Simulation summary

SG4 predicts that HfTa3Cr4 (space group P4/mmm) has a mean atomic volume of 15 Å³/atom.
HSE06+D3 predicts that LaF2I (space group R-3m) has a mean atomic volume of 22 Å³/atom.
r²SCAN+rVV10 gives Ru4RhNi (space group P3m1) (at 7.5 GPa) a mean atomic volume of 13 Å³/atom.
LDA gives Ag2O (space group P42/mnm) a mean atomic volume of 15 Å³/atom. Measurements on Ag2O (Pn-3m) find a volume of 17.98 Å³/atom (diffraction).
BLYP gives MoWB (space group P4/mbm) a mean atomic volume of 13 Å³/atom.
r²SCAN predicts that Sc5Pt4Mg (space group P4/mmm) has a mean atomic volume of 19 Å³/atom.
PET-OMat-S (machine-learned potential) gives B2 CoFe (space group Pm-3m) (under biaxial strain of +4.5% in the (110) plane) a mean atomic volume of 12 Å³/atom. In the lab, unstrained CoFe (Pm-3m) shows a volume of 11.66 Å³/atom (diffraction).
rev-vdW-DF2 gives TaW3S7Te (space group P3m1) a mean atomic volume of 19 Å³/atom.
MACE-MPA-0 (machine-learned potential) predicts that MnFe4Ni3 (space group Pmm2) has a mean atomic volume of 11 Å³/atom.
PBEsol predicts that ErZrCo2 (space group P4/mmm) has a mean atomic volume of 16 Å³/atom.
PET-OMat-S (machine-learned potential) gives Co3Ni2AgIn2 (space group R3m) a mean atomic volume of 14 Å³/atom.
r²SCAN+D3(BJ) predicts that C3H3N7O3 (space group P-1) has a mean atomic volume of 11 Å³/atom. As measured, C3H3N7O3 (P-1) has a volume of 10.86 Å³/atom (150 K, diffraction).
PET-MAD-S 1.6+D3(BJ) (machine-learned potential) predicts that C18H10Cl2N2O4 (space group P21/c) (at 4 GPa) has a mean atomic volume of 9 Å³/atom. Experimentally, C18H10Cl2N2O4 (P21/c) at ambient pressure has a volume of 10.73 Å³/atom (305 K, diffraction).
PET-MAD-S 1.6 (machine-learned potential) gives Ru4NiAl5 (space group C2/m) ([010] axis strained uniaxially by -3%) a mean atomic volume of 13 Å³/atom.
r²SCAN gives Al3B2Sb5 (space group I-4m2) a mean atomic volume of 25 Å³/atom.
PBEsol predicts that Pb3ZnSSe3 (space group Amm2) (pressure: 1.5 GPa) has a mean atomic volume of 26 Å³/atom.
PET-OMat-S (machine-learned potential) predicts that Ca2MnMoO6 (space group I4/m) has a mean atomic volume of 12 Å³/atom.
PBEsol gives YV2Ru3 (space group P4/mmm) (pressure: 3 GPa) a mean atomic volume of 15 Å³/atom.
PBEsol predicts that RbCrSe2 (space group C2/c) has a mean atomic volume of 29 Å³/atom.
PBEsol predicts that ZrIrCuAl (space group F-43m) has a mean atomic volume of 15 Å³/atom.
PBEsol gives InSc2Al4N7 (space group R3m) (+1% biaxial strain in the (0001) plane) a mean atomic volume of 12 Å³/atom.
PET-MAD-S 1.6 (machine-learned potential) gives Ga2F3 (space group C2/m) a mean atomic volume of 14 Å³/atom.
r²SCAN predicts that LaPdPtGe2 (space group I-4m2) has a mean atomic volume of 20 Å³/atom.
PET-OMAD-S (machine-learned potential) predicts that Cd2SnHg3Te6 (space group Cm) has a mean atomic volume of 28 Å³/atom.
r²SCAN gives TiSSe (space group I212121) (-1% uniaxial strain along [010]) a mean atomic volume of 27 Å³/atom.
r²SCAN gives wadsleyite (Mg2SiO4) (space group Imma) (+1.2% biaxial strain in the (001) plane) a mean atomic volume of 10 Å³/atom. As measured, unstrained Mg2SiO4 (Imma) has a volume of 9.61 Å³/atom (diffraction).
PBEsol gives Lu2TaNbN4O2 (space group Pm) a mean atomic volume of 13 Å³/atom.
r²SCAN predicts that Pd4ZnAg2 (space group Immm) has a mean atomic volume of 15 Å³/atom.
PET-OMat-S (machine-learned potential) predicts that Ca2ZnSi (space group Fm-3m) has a mean atomic volume of 24 Å³/atom.
PBEsol predicts that Sn2Hg3Se2Te3 (space group C2/m) has a mean atomic volume of 27 Å³/atom.
HSE06 gives BeCuGaSe3 (space group Cc) (under biaxial strain of +1% in the (001) plane) a mean atomic volume of 21 Å³/atom.
HSE06 gives In3GaAl2As6 (space group Cm) (under biaxial strain of -1.2% in the (001) plane) a mean atomic volume of 25 Å³/atom.